First-principles data

According to r2SCAN+rVV10, Ti5C4O in Immm has a DOS within ~0.2 eV of E_F of 0.252 states/eV per atom. According to rVV10, ScBiSe3 in R3m has an elastic stiffness c13 of 19.96 GPa, an elastic stiffness c33 of 52.20 GPa, an elastic stiffness c44 of 16.01 GPa and a VRH Poisson's ratio of 0.267. At the rev-vdW-DF2 level, the Al4Ir5Zn(101) surface in P4/mmm, No. 123 (11.7 Å film) shows a calculated E_g of 0.0 eV. According to HSE, the (100) surface of Fe5Co3 in I4/mmm (7.9 Å film) has a total magnetic moment per atom of 2.6 μ_B/atom. According to mBEEF, the Ba_Nb defect in AlB2-type B2Nb in P6/mmm, No. 191 (1 in 8) (remark: doubtful: it includes the strain energy of another functional's geometry) has a substitutional energy of 7.4 eV. According to r²SCAN, the InPd4Sc2Y(10-10) surface in R-3m, No. 166 (5.4 Å film) has a calculated E_g of 0.0 eV. At the GGA-PBEsol level, the (001) surface of AuBiTe in P213 (3.4 Å film) shows an ionization energy of 4.9 eV. According to HSE, the Pb_Pt defect in CoPtTiW in Pmmm, No. 47 (1 in 8) has a DOS within ~0.4 eV of E_F of 0.541 states/eV per atom. According to HISS, CdZn4S5 in Imm2 has a calculated E_g of 3.4 eV. Measurements on CdZn4S5 (alloy, F-43m) find a band gap of 3.25 eV (film, 190 nm, optical absorption). According to PET-MAD-S 1.6 (machine-learned potential), C7Hf3NbTa3 in I4mm, No. 107 has a modulus of rigidity (Hill average) of 161.0 GPa, a polycrystalline Young's modulus (Hill) of 395.7 GPa, an elastic stiffness c11 of 455.6 GPa, an elastic stiffness c12 of 202.6 GPa, an elastic stiffness c13 of 74.54 GPa and an elastic stiffness c33 of 574.7 GPa. At the SOGGA level, the neutral V_Te defect (site 2 of 5) in ordered Sb2Se0.5Te2.5 in Cm, No. 8 (30-atom cell, from the pure elements) (remark: doubtful: it includes the strain energy of another functional's geometry) shows a defect formation energy of 1.6 eV. According to HSE, the neutral Cd_Mg defect (site 3 of 3) in Cd2HgMg3Te6 in P3m1, No. 156 (48-atom cell, from the pure elements) (remark: doubtful: it includes the strain energy of another functional's geometry) has a defect formation energy of 0.9 eV. According to MS1, the BiKS2(10-10) surface in P-3m1, No. 164 (7.0 Å film) has an ionization energy of 5.3 eV. At the r2SCAN+D3(BJ)-ATM level, a sheet of AlPSiS in P3m1 (3 layers) (remark: doubtful) shows an ionization energy of 6.4 eV. According to HSE, the Ta_Hf defect in Heusler HfNi2Sn (1 in 8) (remark: doubtful) has a substitutional energy of 1.1 eV. At the HSE level, CdO3Sn in R-3c, No. 167 (remark: doubtful: two programs disagree under PBEsol) shows a calculated E_g of 2.5 eV. In experiments on CdO3Sn (Pnma), the optical gap is 3.0 eV (at an unstated temperature). At the HSE level, the CaRb2S4Zn2(010) surface in C2/m, No. 12 (5.9 Å film) shows a calculated direct gap E_g,dir of 1.687 eV. At the GGA-PBEsol level, the Sc3Si(010) surface in Pnma, No. 62 (12.6 Å film) shows a DOS within ~0.2 eV of E_F of 1.275 states/eV per atom. According to GGA-PBEsol, the Al2FeRh(110) surface in P4/mmm, No. 123 (4.1 Å film) has a DOS within ~0.2 eV of E_F of 0.587 states/eV per atom, a spin polarization around the Fermi energy of -7.04 % and a maximum site-projected spin moment of 2.137 Bohr magnetons. At the GGA-PBEsol level, the Li_Si defect in Si3Y5 in P63/mcm, No. 193 (1 in 12) shows a DOS within ~0.4 eV of E_F of 0.785 states/eV per atom. At the rVV10 level, a sheet of ordered HfSe1.5Te0.5 in Pm, No. 6 (1 layer) shows an energy of cleavage of 0.4 J/m2. According to SevenNet-0 (machine-learned potential), the K4O4Th(010) surface in C2/m, No. 12 (3.7 Å film) has a γ_surf of 0.4 J/m2. At the GGA-PBEsol level, LaNi2BiAs in P4/nmm (remark: doubtful) shows a DOS within ~0.2 eV of E_F of 0.445 states/eV per atom. According to LDA, the (11-20) surface of In5NP4 in R3m (8.1 Å film) has an electron affinity (EA) of 4.6 eV.